compound  symmetry  system  experiment  functional  remark  computed minimum direct energy gap [eV]
Tl₂HfBr₂I₄  C2/m  -  -  GW (G₀W₀@PBEsol)  -  3.524
(100)-oriented In₄AlP₃Sb₂ surface  I4̄m2  4.3 Å thick layer  -  HSE06 hybrid DFT  -  1.539
(001)-oriented IrPTe surface  P2₁/c  9.1 Å thick layer  -  HSE06 hybrid DFT  -  0.522
LiCdInSe3  Cm  (010) surface, 6.3 Å film  -  HSE06 hybrid DFT  -  2.537
(010)-oriented K₂Ag₂GeSe₄ surface  Fddd  13.7 Å thick layer  -  DFT (PBEsol)  -  1.212
(010)-oriented InAl₃P₂As₂ surface  Cm  10.0 Å thick layer  -  N12-SX  -  1.875
GeSi5  P21/m  -  -  HISS  -  1.529
AgGaS2  Pmn21  -  AgGaS2 (I-42d): band gap 2.62 eV (298 K)  r2SCAN+D3(BJ)  doubtful: the gap is so narrow that the bands may be crossed or inverted  0.232
geikielite (magnesium metatitanate)  R3̄  (101̄1) surface plane, 12.5 Å thick layer  bulk MgTiO3 (R-3): band gap 3.7 eV (298 K)  HSE06 hybrid DFT  -  5.205
Na₂LiCoH₆ (sodium lithium cobalt hydride)  P3̄m1  -  -  TM  -  2.023
calcium metagermanate  C2/c  -  -  revTPSS  -  3.436
NaScGe₂O₆  C2/c  -  -  DFT (PBEsol)  -  3.694
(010)-oriented SnSi₈C surface  Cm  3.7 Å thick layer  -  MVS  -  1.307
(112̄0)-oriented Cd₃Hg₂S₂Te₃ surface  R3m  8.8 Å thick layer  -  HSE06 hybrid DFT  -  1.821
(100)-oriented ordered Cd₀.₅Hg₀.₅S surface  Pna2₁  14.3 Å thick layer  -  sX-LDA  -  1.450
Sn₂HfSiO₆  R3  -  -  HSEsol  -  4.088
CuGaOS  P21/c  (001) surface, 14.7 Å film  -  rev-vdW-DF2  -  0.577
SrYCuS3  P21/m  -  -  r2SCAN+D3(BJ)  -  0.969
(010)-oriented Pb₃CdSSe₃ surface  Cm  4.2 Å thick layer  -  r2SCAN meta-GGA  -  2.208
4H-cadmium(II) bromide  -  isolated sheet, 2 layers thick  bulk CdBr2 (R-3m): band gap 4.5 eV  GW (G₀W₀@r2SCAN)  -  5.460
BaSiTe3  P-1  (100) surface, 22.6 Å film  -  DFT (PBEsol)  -  0.952
ScNb2O6  P21/c  (001) surface, 11.3 Å film  -  HSE06 hybrid DFT  -  1.810
MgPbS₂ (magnesium lead sulfide)  R3̄m  -  -  HSE06 hybrid DFT  -  2.017
CuBiS₂ (copper bismuth sulfide)  Fdd2  (100) surface plane, 7.6 Å thick layer  bulk CuBiS2 (Pnma): band gap 1.65 eV  r2SCAN meta-GGA  -  1.025
(100)-oriented TlNbOF₄ surface  C2  9.3 Å thick layer  -  DFT (PBEsol)  -  4.391
TlTaSe₃ (thallium tantalum selenide)  Pnma  (010) surface plane, 5.4 Å thick layer  -  r2SCAN meta-GGA  -  1.213
(100)-oriented barium metaniobate surface  Pbam  12.1 Å thick layer  bulk BaNb2O6 (C2221): band gap 3.84 eV (powder, diffuse reflectance)  HSE06 hybrid DFT  -  4.522
MgCd2ZnSe4  P3m1  -  -  r2SCAN+D3(BJ)  -  1.476
Sb₂AsS₂  C2/m  -  -  HISS+SOC  -  0.921
K₅AuCl₄ (potassium gold chloride)  C2/m  -  -  r2SCAN+D3(BJ)+SOC  -  3.593
BeTlBr₃ (beryllium thallium bromide)  C2/m  (001) surface plane, 5.4 Å thick layer  -  GW (G₀W₀@r2SCAN)  -  6.979
YCuS₂ (yttrium copper sulfide)  P2₁2₁2₁  (001) surface plane, 18.5 Å thick layer  -  HISS  -  2.520